| compound | symmetry | case | theory | remark | result | experimental value |
|---|---|---|---|---|---|---|
| wurtzite ZnO | P63mc | -2.4% biaxial strain in the (0001) plane, other dimensions held | DFT-PBEsol | - | strain energy per atom 16.89 meV/atom; mean in-plane normal stress in the tension-positive convention -8.574 GPa | - |
| hexagonal LaBr3 | P63/m | - | RPBE | - | volume per atom 34.1 Å³ per atom | volume = 30.98 Å³/atom (diffraction) |
| AlH3 | R-3c | at 15 GPa | GW (G0W0@PBE) | - | calculated E_gap 4.59 eV | AlH3 (R-3c) at ambient pressure: optical gap = 3.72 eV (powder, UV-vis diffuse reflectance absorption edge) |
| CuCaS2 | P4/mmm | - | DFT (LDA) | - | volume per atom 18.7 Å³ per atom | - |
| hexagonal H2CdO2 | - | +1% biaxial strain in the (0001) plane | PBEsol on HSE06 bands+SOC | - | directionally averaged electron mobility at 300 K 108.9 cm² V⁻¹ s⁻¹; average electron mobility μe parallel to the strain plane at 300 K 124.2 cm² V⁻¹ s⁻¹; electron mobility μe normal to the strain plane at 300 K 78.31 cm² V⁻¹ s⁻¹ | - |
| TaVMoC2 | R3m | - | DFT-PBE | doubtful: it includes the strain energy of another functional's geometry | ΔHf -0.43 eV per atom | - |
| antifluorite Na2Te | - | at 4 GPa | DFT-PBEsol | - | cell parameter a 6.912 Å; density 3.492 g cm⁻³; mean nearest-neighbour (NN) spacing 2.993 Å; shortest Te–neighbor distance in the first coordination shell 2.993 Å; distance from Te to its farthest first-shell neighbor 2.993 Å; volumetric change -13.52 % | Na2Te (Fm-3m) at ambient pressure: density = 2.9 g/cm³; Na2Te (antifluorite, Fm-3m) at ambient pressure: a = 7.314 Å |
| wurtzite InN | - | -0.8% biaxial strain in the (0001) plane | DFT-PBEsol | - | K0 141 GPa | unstrained InN (wurtzite, P63mc): bulk modulus = 139 GPa (X-ray) |
| D019 SnNi3 | - | - | DFT-r2SCAN | - | volume per atom 12.5 Å³ per atom | volume = 12.89 Å³/atom (diffraction) |
| B1 SrSe | - | - | AM05 | - | calculated minimum direct band gap 2.702 eV | smallest direct gap = 4.47 eV (single crystal, optical spectra) |
| InBN2 | P-4m2 | - | DFT-PBEsol | - | effective mass of electrons 0.16 m₀ | - |
| wurtzite SiC | - | +4.5% biaxial strain in the (10-10) plane | GFN1-xTB (tight binding) | - | strain energy per atom 61.09 meV/atom; mean in-plane normal stress in the tension-positive convention 18.01 GPa | - |
| RhCu | P4/mmm | - | DFT (LDA) | - | calculated E_gap 0.00 eV | - |
| L12 TaCo3 | Pm-3m | +1% uniaxial strain along [001] | EAM (force field) | - | strain energy per atom 0.530 meV/atom; uniaxial stress σ (positive in tension) 1.381 GPa | - |
| WMoN | R3m | - | SevenNet-l3i5 (machine-learned potential) | - | volume per atom 12.2 Å³ per atom | - |
| vacancy-ordered double perovskite PtRb2Cl6 | - | on the lattice of Cs2PtCl6 | DFT-r2SCAN | - | K0 7 GPa | - |